First-principles data

Formula; Space group; Theory; Remark; Calculated band gap [eV]; observed
LiTa(BO3)2; #148; HSE06; -; 5.8; -
orthorhombic plumbous bromide; -; HSE06; -; 3.5; band gap 4.1 eV (8 K, two-photon excitation spectroscopy)
MgAs2O6; #162; HSE06; -; 5.3; -
Bi2TeO6; #14; r2SCAN+D4; -; 2.3; -
brownmillerite barium indium oxide; -; HSE06; -; 2.2; optical gap 2.94 eV (at an unstated temperature, by diffuse reflectance spectroscopy, on a polycrystal)
ZnB2O4 (zinc metaborate); #5; HSE06; -; 6.0; -
Ta2O3Cl4; #12; HSE06; -; 4.0; -
RbCaBi; #129; DD-RSH-CAM with spin-orbit coupling; -; 1.5; -
SrAg2PbSe4; #23; r2SCAN+rVV10; -; 0.0; -
CuSi2P3; #44; HSE06; -; 0.3; -
NaDyTi2O6; #11; HSE06; 4f levels left out; 4.1; -
NaBiSe2; #43; HSE06; -; 1.4; -